{"formula": "Cd2Pb3S2Se3", "sg": "No. 160", "xc": "PBEsol", "V/N [Å3/atom]": 25}
{"formula": "RhFr2F5", "sg": "No. 123", "case": "(001) in-plane biaxial strain of -1%", "xc": "r2SCAN+D3(BJ)", "V/N [Å3/atom]": 22}
{"formula": "ZnMgNa2Cs2O4", "sg": "No. 5", "xc": "r2SCAN+D3(BJ)-ATM", "V/N [Å3/atom]": 16}
{"formula": "InSbSe3", "sg": "No. 36", "case": "+3% [100] uniaxial strain", "xc": "r2SCAN+D3(BJ)", "V/N [Å3/atom]": 27}
{"formula": "BiBaBS4", "sg": "No. 12", "expt.": "volume = 24.76 Å³/atom (293 K, diffraction)", "xc": "SevenNet-0 (machine-learned potential)", "V/N [Å3/atom]": 26}
{"formula": "Ge7C", "sg": "No. 38", "case": "(001) in-plane biaxial strain of -0.8%", "xc": "SOGGA", "V/N [Å3/atom]": 19}
{"formula": "In2TeS4", "sg": "No. 12", "xc": "rev-vdW-DF2", "V/N [Å3/atom]": 26}
{"formula": "AgPd5Te", "sg": "No. 123", "xc": "PET-OMat-S (machine-learned potential)", "V/N [Å3/atom]": 18}
{"formula": "orthorhombic SnWO4", "expt.": "volume = 13.65 Å³/atom (diffraction)", "xc": "PBEsol", "V/N [Å3/atom]": 14}
{"formula": "Sc2Sr3O6", "sg": "No. 139", "xc": "PBEsol", "V/N [Å3/atom]": 15}
{"formula": "MgZnSr4", "sg": "No. 123", "xc": "HSE06", "V/N [Å3/atom]": 41}
{"formula": "Au4Sr4As3P", "sg": "No. 44", "xc": "HSE06", "V/N [Å3/atom]": 26}
{"formula": "Pt3TeS2Se3", "sg": "No. 8", "xc": "rVV10", "V/N [Å3/atom]": 22}
{"formula": "GaInSTe", "sg": "No. 164", "case": "(0001) in-plane biaxial strain of -0.5%", "xc": "PBEsol+D3", "V/N [Å3/atom]": 26}
{"formula": "Zr5Ru3", "sg": "P4/mmm", "case": "-1.5% uniaxial strain along [110]", "xc": "PBEsol", "V/N [Å3/atom]": 18}
{"formula": "Pb4SSe2Te", "sg": "No. 160", "case": "at p = 1.5 GPa", "xc": "GFN1-xTB (tight binding)", "V/N [Å3/atom]": 26}
{"formula": "Ga3CuMg2", "sg": "No. 25", "xc": "r2SCAN", "V/N [Å3/atom]": 17}
{"formula": "SnSrNaK", "sg": "No. 216", "xc": "r2SCAN+D3(BJ)", "V/N [Å3/atom]": 32}
{"formula": "InTlNa2Br4", "sg": "No. 10", "case": "+3% [100] uniaxial strain", "xc": "PBEsol", "V/N [Å3/atom]": 31}
{"formula": "IrY2Si", "sg": "No. 38", "case": "-2% [001] uniaxial strain", "xc": "r2SCAN", "V/N [Å3/atom]": 22}
{"formula": "ScNaSSe", "sg": "R3m", "xc": "r2SCAN", "V/N [Å3/atom]": 24}
{"formula": "Fe5Ir", "sg": "Cmmm", "xc": "r2SCAN", "V/N [Å3/atom]": 12}
{"formula": "Al3AsSb2", "sg": "P-3m1", "xc": "OFR2", "V/N [Å3/atom]": 21}
{"formula": "Ti6Zr2HfCN2", "sg": "No. 8", "xc": "PBEsol", "V/N [Å3/atom]": 15}